formula; space group; theory; theoretical energy gap [eV]; lab value
platinum ditelluride; R-3m, No. 166; r²SCAN+rVV10; 0.00; PtTe2 (layered 1T, P-3m1): band gap 0.5 eV (monolayer, scanning tunneling spectroscopy)
Ca2MgIr2Al; Ibam, No. 72; DFT-r2SCAN; 0.00; -
CsPb; I4_1/acd, No. 142; DFT-HSE06; 0.86; -
Ra2OsO4; I4/mmm, No. 139; DFT-HSE06; 0.00; -